Calculated properties

## B2 ScAg, uniaxial strain ∥ [001]: +3%
PBEsol results
theoretical density: 6.534 g cm⁻³
avg. NN distance r_NN: 2.934 Å
distance from scandium to the closest atom in its first coordination shell: 2.934 Å
d_max from Sc to its first coordination shell: 2.934 Å
mean transverse normal strain: -1.256 %

## MgZn2Se2Te in P3m1
PBEsol results
theoretical density: 4.767 g cm⁻³
avg. NN distance r_NN: 2.488 Å
cell parameter a: 4.163 Å
lattice parameter c: 10.23 Å
average Mg-site bond length (4 nearest neighbors): 2.612 Å

## trigonal Zr₂CB in P3̄m1, No. 164
PBEsol results
theoretical density: 6.334 g cm⁻³
avg. NN distance r_NN: 2.368 Å
cell parameter a: 3.449 Å
lattice parameter c: 5.223 Å
average B-site bond length (6 nearest neighbors): 2.409 Å

## half-Heusler NbRuSb
PBEsol results
theoretical density: 9.141 g cm⁻³
avg. NN distance r_NN: 2.651 Å
cell parameter a: 6.122 Å
average Nb-site bond length (4 nearest neighbors): 2.651 Å
measured: a = 6.137 Å (experimental value quoted from Evers et al.)

## rhombohedral Sr₂PI in R3̄m, No. 166
PBEsol results
theoretical density: 4.136 g cm⁻³
avg. NN distance r_NN: 3.117 Å
cell parameter a: 4.470 Å
lattice parameter c: 23.18 Å
average Sr-site bond length (3 nearest neighbors): 2.993 Å

## strontiofluorite (SrF₂)
PBEsol results
theoretical density: 4.348 g cm⁻³
avg. NN distance r_NN: 2.498 Å
cell parameter a: 5.768 Å
average Sr-site bond length (8 nearest neighbors): 2.498 Å
measured: density 4.24 g/cm³ (fluorite), a = 5.8 Å (300 K)

## KBa in Pm-3m
PBEsol results
theoretical density: 2.251 g cm⁻³
avg. NN distance r_NN: 4.389 Å
mean interatomic distance between potassium and its 8 nearest neighbouring atoms: 4.389 Å
mean interatomic distance between barium and its 8 nearest neighbouring atoms: 4.389 Å

## zincblende ZnS in F4̄3m, No. 216, (001) plane strained biaxially by -3%
PBEsol results
theoretical density: 4.334 g cm⁻³
avg. NN distance r_NN: 2.300 Å
distance from zinc to the closest atom in its first coordination shell: 2.300 Å
d_max from Zn to its first coordination shell: 2.300 Å
measured: unstrained ZnS (α, cubic, F-43m): density 4.09 g/cm³ (293 K)

## trigonal CuTiS₂ in P3̄m1, No. 164
PBEsol results
theoretical density: 4.988 g cm⁻³
avg. NN distance r_NN: 2.440 Å
cell parameter a: 3.413 Å
lattice parameter c: 5.792 Å
average Cu-site bond length (6 nearest neighbors): 2.435 Å

## hexagonal HfMo₃N₄ in P6̄m2, No. 187
PBEsol results
theoretical density: 10.62 g cm⁻³
avg. NN distance r_NN: 2.142 Å
cell parameter a: 2.933 Å
lattice parameter c: 10.97 Å
average Mo-site bond length (6 nearest neighbors): 2.149 Å

## omega-phase Ti
PBEsol results
theoretical density: 4.849 g cm⁻³
avg. NN distance r_NN: 2.666 Å
cell parameter a: 4.507 Å
lattice parameter c: 2.795 Å
smallest separation between any titanium atom and another atom: 2.602 Å
measured: a = 4.63, c = 2.81 Å (ω); Ti (α (hcp), P63/mmc): density 4.54 g/cm³ (293 K)

## AuIn2 in Fm-3m
PBEsol results
theoretical density: 10.15 g cm⁻³
avg. NN distance r_NN: 2.830 Å
cell parameter a: 6.536 Å
average Au-site bond length (8 nearest neighbors): 2.830 Å
measured: density 10.3 g/cm³, a = 6.515 Å (fluorite type)

## RuAl in P63/mmc
PBEsol results
theoretical density: 7.730 g cm⁻³
avg. NN distance r_NN: 2.566 Å
cell parameter a: 2.835 Å
lattice parameter c: 7.902 Å
average Ru-site bond length (12 nearest neighbors): 2.700 Å
measured: RuAl (CsCl type (B2), Pm-3m): density 7.87 g/cm³ (theoretical density)

## BaAl2Si2 in I4/mmm
PBEsol results
theoretical density: 3.865 g cm⁻³
avg. NN distance r_NN: 2.719 Å
cell parameter a: 4.245 Å
lattice parameter c: 11.80 Å
average Al-site bond length (4 nearest neighbors): 2.558 Å

## NaCaF3 in Pm-3m
r²SCAN results
theoretical density: 2.354 g cm⁻³
avg. NN distance r_NN: 2.378 Å
cell parameter a: 4.391 Å
average Na-site bond length (12 nearest neighbors): 3.105 Å

## rhombohedral Zr₂CN in R3m, No. 160
PBEsol results
theoretical density: 5.601 g cm⁻³
avg. NN distance r_NN: 2.148 Å
cell parameter a: 3.529 Å
average Zr-site bond length (4 nearest neighbors): 2.157 Å